Calculated properties

PBE run on hexagonal Ru2Co3Zn5 in P-6m2 finished: volume per atom = 13 Å³ per atom
GW (G₀W₀@PBE) run on cubic ordered GaAs0.25P0.75 in P-43m finished: calculated energy band gap = 1.8 eV; vs observed: GaAs0.25P0.75 (alloy, F-43m): band gap 2.12 eV (300 K, indirect, single-crystal epitaxial film, optical measurement)
AM05 run on tetragonal KLaHf2O6 in P4/mmm (remark: doubtful) finished: electron effective mass = 0.60 mₑ
PBEsol run on trigonal MoReS2Se2 in P3m1 finished: D(E) averaged from about 0.4 eV below to about 0.4 eV above E_F = 0.451 states/eV per atom, degree of spin polarisation around E_F = 8.68 %, largest single-site spin moment (m_max) = 0.401 Bohr magnetons
r2SCAN run on tetragonal Be3CoO4 in I-42m finished: volume per atom = 8 Å³ per atom
PBEsol run on Hf2N2O in Cc (remark: doubtful: two programs disagree under PBEsol) finished: ΔE_f = -2.3 eV/atom
LDA run on monoclinic ZrO2 in P21/c finished: shortest Zr–X distance (X any atom) = 2.046 angstrom
GLLB-SC run on TiO2-II, -1% (001) biaxial strain finished: calculated energy band gap = 4.8 eV; vs observed: TiO2 (Pbcn): band gap 3.18 eV (powder, nanostructure, valence-loss EELS and UV-VIS diffuse reflectance)
PBE+D4 run on rock salt LiBr, at 3 GPa finished: volume per atom = 18 Å³ per atom; vs observed: LiBr (Fm-3m) at ambient pressure: volume 20.81 Å³/atom (diffraction)
AM05 run on AgCuAl2 in P-6m2 finished: D(E) averaged from about 0.2 eV below to about 0.2 eV above E_F = 0.237 states/eV per atom, mean Fermi velocity ⟨v_F⟩ = 8.834 10⁵ m/s
PBE+D2 run on orthorhombic AlOCl in Pmmn, uniaxial [100] strain of -1% finished: calculated minimum direct band gap = 6.003 eV
optB88-vdW run on monoclinic ordered CaW0.5Mo0.5O4 in C2 finished: calculated minimum direct band gap = 3.179 eV
PET-MAD-S 1.6 (machine-learned potential) run on HfNbC2 in P4/mmm finished: volume per atom = 12 Å³ per atom
LDA run on trigonal PbCdTe2 in P3m1, at 1 GPa finished: volume per atom = 37 Å³ per atom
PBE run on zinc blende AgCl, uniaxial [110] strain of +2% finished: lowest optical phonon frequency at Γ (imaginary shown as negative) = 114.1 cm^-1
r2SCAN run on Hf3ZrO8 in Amm2 (remark: doubtful) finished: harmonic average of the effective mass of holes over crystal directions = 1.272 mₑ
LDA run on rhombohedral AlGaO3 in R3c, uniaxial [0001] strain of +1% finished: volume per atom = 9 Å³ per atom
PBEsol run on monoclinic PbSi5N8 in Pm finished: electron effective mass = 0.54 mₑ
HSE06@PBE run on monoclinic ordered Ge0.125Si0.875 in Cm finished: calculated energy band gap = 0.9 eV
PET-OMat-S (machine-learned potential) run on orthorhombic NbZr3Si4 in Pmmm finished: ΔE_f = -0.5 eV/atom
PBE run on orthorhombic HfTa2VSi4 in Pmm2 finished: volume per atom = 16 Å³ per atom
MS2 run on tetragonal CoAl4 in I4/mmm finished: D(E) averaged from about 0.2 eV below to about 0.2 eV above E_F = 0.389 states/eV per atom
PBE run on tetragonal ordered Cd0.5Mg0.5Se0.5Te0.5 in P4/mmm finished: volume per atom = 25 Å³ per atom
non-SCC DFTB (tight binding) run on SiO2 in I4/mmm finished: volume per atom = 17 Å³ per atom; vs observed: SiO2 (P3221): volume 13.03 Å³/atom (diffraction)